Computed values

We ran r2SCAN meta-GGA on tetragonal AgZn2BO4(102) [I-42m, tetragonal] and found that its ionization potential is 5.82 eV.

When trigonal Li2HfN2(0001) [P-3m1, trigonal] is calculated with r2SCAN meta-GGA, the ionization potential is 2.30 eV.

When trigonal Mg2In2Te5(0001) [P-3m1, trigonal] is calculated with r2SCAN meta-GGA, the ionization potential is 4.93 eV.

When monoclinic HfNbO4(201) [C2/m, monoclinic] is calculated with r2SCAN meta-GGA, the ionization potential is 4.97 eV.

When rhombohedral Na3CuF6(01-12) [R-3, rhombohedral] is calculated with r2SCAN+U+rVV10, the ionization potential is 7.63 eV.

We ran r2SCAN+rVV10 on the (011) surface plane of imiterite (Ag2HgS2) and found that its ionization potential is 5.64 eV.

We ran r2SCAN meta-GGA on hexagonal KZnSb(0001) [P63/mmc, hexagonal] and found that its ionization potential is 1.46 eV.

When orthorhombic cadmium selenite(001) [Pnma, orthorhombic] is calculated with r2SCAN+rVV10, the ionization potential is 6.91 eV.

When the (10-11) surface of α-quartz BeF2 [P3121] is calculated with r2SCAN+rVV10, the ionization potential is 9.37 eV.

When orthorhombic CsDyZnSe3(010) [Cmcm, orthorhombic] is calculated with r2SCAN+rVV10 (remark: 4f levels left out), the ionization potential is 2.95 eV.

When monoclinic mercurous nitrate(10-3) [P21, monoclinic] is calculated with r2SCAN meta-GGA, the ionization potential is 7.23 eV.

When orthorhombic AgZnGaTe3(310) [C2221, orthorhombic] is calculated with r2SCAN meta-GGA, the ionization potential is 5.30 eV.

We ran r2SCAN meta-GGA on triclinic Bi3Cu4ScW8O32(-211) [P-1, triclinic] and found that its ionization potential is 5.42 eV.

When the (001) surface of Li3FeO3 [Pnma] is calculated with r2SCAN+U, the ionization potential is 4.26 eV.

When triclinic La8Sc7CrO24(201) [P-1, triclinic] is calculated with r2SCAN meta-GGA, the ionization potential is 4.57 eV.

When the (001) surface of AgIn3As2Se2 [P-4m2] is calculated with r2SCAN+rVV10, the ionization potential is 5.84 eV.

We ran r2SCAN meta-GGA on cubic magnesium telluride(110) [F-43m, cubic] and found that its ionization potential is 6.10 eV.

We ran r2SCAN+rVV10 on orthorhombic Sr2ZnP2(130) [Cmc21, orthorhombic] and found that its ionization potential is 3.23 eV.

When monoclinic europium thiosilicate(011) [P21/m, monoclinic] is calculated with r2SCAN meta-GGA, the ionization potential is 2.99 eV.

When orthorhombic CuMgInTe3(011) [C2221, orthorhombic] is calculated with r2SCAN+rVV10, the ionization potential is 5.13 eV.

We ran r2SCAN meta-GGA on trigonal AlSiTe3(0001) [P-31m, trigonal] and found that its ionization potential is 5.62 eV.

We ran r2SCAN meta-GGA on orthorhombic Na2SiN2(110) [Ibam, orthorhombic] and found that its ionization potential is 2.04 eV.

We ran r2SCAN+rVV10 on trigonal Zn3SeS2(11-20) [P3m1, trigonal] and found that its ionization potential is 6.15 eV.

When orthorhombic SrAl2Te2Se2(011) [Cccm, orthorhombic] is calculated with r2SCAN+rVV10, the ionization potential is 6.10 eV.

We ran r2SCAN+rVV10 on cubic mercury telluride(100) [F-43m, cubic] and found that its ionization potential is 5.11 eV. Measurements on HgTe (F-43m) find an ionisation energy of 5.5 eV (photoelectric threshold).

When triclinic Bi4O7(110) [P-1, triclinic] is calculated with r2SCAN meta-GGA, the ionization potential is 5.17 eV.

When α-tin monosulfide(100) is calculated with r2SCAN+rVV10, the ionization potential is 4.60 eV. When it is measured, the ionisation energy is 4.71 eV (single crystal, (100) face, XPS valence band edge and secondary electron cutoff).

We ran DFT-LDA on monoclinic SrCa5O6(131) [C2/m, monoclinic] and found that its ionization potential is 4.26 eV.

We ran r2SCAN meta-GGA on the (110) surface of thortveitite-type Mg2As2O7 [C2/m] and found that its ionization potential is 7.99 eV.

When triclinic Lu4Hf3O12(112) [P-1, triclinic] is calculated with r2SCAN meta-GGA, the ionization potential is 6.30 eV.

When the (110) surface of La3InO6 [Cmc21] is calculated with r2SCAN meta-GGA, the ionization potential is 5.15 eV.

When orthorhombic Ca2CdO3(001) [Cmcm, orthorhombic] is calculated with r2SCAN meta-GGA, the ionization potential is 4.58 eV.